Calculated properties

CoIrNi [No. 156], +1.5% shear, axes [0001] and [11-20]; PBEsol (remark: doubtful); calculated band gap 0.00 eV
ordered Sn1.5Si0.5C3 [No. 160]; PET-OMAD-S (machine-learned potential); volume 13.1 Å³/atom
La2CrO6 [I-42m], on the lattice of La2MoO6; PBE (remark: doubtful); calculated smallest direct gap 2.586 eV [experiment: unstrained La2CrO6 (C2/c): band gap = 2.39 eV (powder, diffuse reflectance absorption edge)]
Ti2ZrPb3O9 [No. 123]; PBE (remark: doubtful); hole mass (harmonic mean over directions) 1.636 m_e
hexagonal TaB2, ε_biax = +1.5% in the (0001) plane; PBE; strain normal to the (0001) plane -1.379 %
AlMn2Nb [No. 225], ferromagnetic order; r²SCAN+rVV10; magnetic moment 1.06 μB/atom
Nb2InAgO7 [No. 119], external pressure of 2.5 GPa; r²SCAN+rVV10 (remark: doubtful: the gap is so narrow that the bands may be crossed or inverted); calculated smallest direct gap 0.365 eV
RbCuMnN2 [P-4m2], at 1.5 GPa; LDA; density of states within about 0.2 eV of the Fermi level 0.601 states/eV per atom; spin polarisation near the Fermi level 26.86 %; largest spin moment on one atom 2.556 μB
tetragonal HfO2; PBE; elastic constant C33 265.2 GPa; elastic constant C44 2.16 GPa; Poisson's ratio (Hill average) 0.394 [experiment: HfO2 (phase not stated): Poisson's ratio = 0.2]
B1 ScN; optB86b-vdW; volume 11.3 Å³/atom [experiment: volume = 10.94 Å³/atom (diffraction)]
CoPtB2 [No. 11], using the FeCoB2 cell parameters; PBE; mean distance to the nearest neighbour 1.941 Å; mean distance from the Pt site to its 7 nearest neighbours 2.154 Å
hexagonal Laves phase Fe2Ti, +3.6% [0001] uniaxial strain, lateral dimensions fixed; EAM (force field); energy relative to the unstrained cell 15.34 meV/atom; uniaxial stress, positive in tension 9.916 GPa
fluorite-type CoSi2 [Fm-3m], -0.8% biaxial strain in the (110) plane; GFN1-xTB (tight binding) (remark: without LO-TO splitting); highest zone-center phonon 347 cm-1
HfNb3O8 [Immm]; PBEsol; formation energy -2.84 eV/atom
ReMoS4 [No. 187]; LAK; magnetic moment 0.17 μB/atom
Pt2Ti2GeSi [No. 115]; PBEsol; lowest optical phonon at the zone centre (negative if imaginary) 113.1 cm⁻¹
Pb5SSeTe3 [No. 107], +0.8% axial strain in the [001] direction; PBE; energy relative to the unstrained cell 0.304 meV/atom; uniaxial stress, positive in tension 0.344 GPa
ordered Sn0.5Si0.5O2 [No. 69]; r2SCAN (remark: doubtful); formation energy -2.15 eV/atom
CoRhMn2Ge2 [No. 187]; optB88-vdW; density of states within about 0.2 eV of the Fermi level 0.700 states/eV per atom; spin polarisation near the Fermi level -11.09 %; largest spin moment on one atom 2.723 μB
Ge [Ia-3]; GFN1-xTB (tight binding); volume 22.6 Å³/atom [experiment: Ge (Fd-3m): volume = 22.63 Å³/atom (diffraction)]
HfWCN [P3m1]; r2SCAN; density of states within about 0.2 eV of the Fermi level 0.372 states/eV per atom; mean Fermi velocity 3.612 10⁵ m/s
EuAg5 [P6/mmm], +1% biaxial strain in the (0001) plane; PBE; lattice constant a 5.728 Å; lattice constant c 4.656 Å; density 8.678 g/cm³; mean distance to the nearest neighbour 2.931 Å; shortest distance from Eu to its first shell of neighbours 3.307 Å; longest distance from Eu to its first shell of neighbours 3.691 Å [experiment: unstrained EuAg5 (P6/mmm): a = 5.62, c = 4.644 Å (diffraction)]
Sc2FeO3S [P-6m2]; PBE; calculated band gap 0.00 eV
Zn3CdBr8, sheet, on the lattice of Zn3CoBr8; LDA; ionization potential 7.10 eV
GeSi2O6 [No. 21], ε_biax = -0.5% in the (001) plane; PBE; calculated band gap 4.88 eV
Al2LuLaO6 [No. 121]; SevenNet-0 (machine-learned potential) (remark: without LO-TO splitting); highest zone-center phonon 739 cm-1
L12 TiAl3 [Pm-3m]; LDA; volume 15.0 Å³/atom
KScTi2O6 [Amm2]; SevenNet-0 (machine-learned potential); formation energy -2.93 eV/atom
cubic perovskite TiBaO3, ε_biax = +2.4% in the (001) plane; GW (G0W0 from PBE); calculated smallest direct gap 2.976 eV [experiment: unstrained TiBaO3 (Pm-3m): band gap = 3.41 eV (thermal gap from high-temperature equilibrium conductivity (above 600 C), conductivity minimum vs PO2)]
MnAlSr2O5F [No. 47]; PBEsol (remark: not the ground state); bulk modulus 170 GPa
Pt3Co3Fe2 [No. 99], +1% axial strain in the [100] direction; RPBE; magnetic moment 1.49 μB/atom
MgMnVO4 [Cmcm]; r2SCAN; magnetic moment 0.57 μB/atom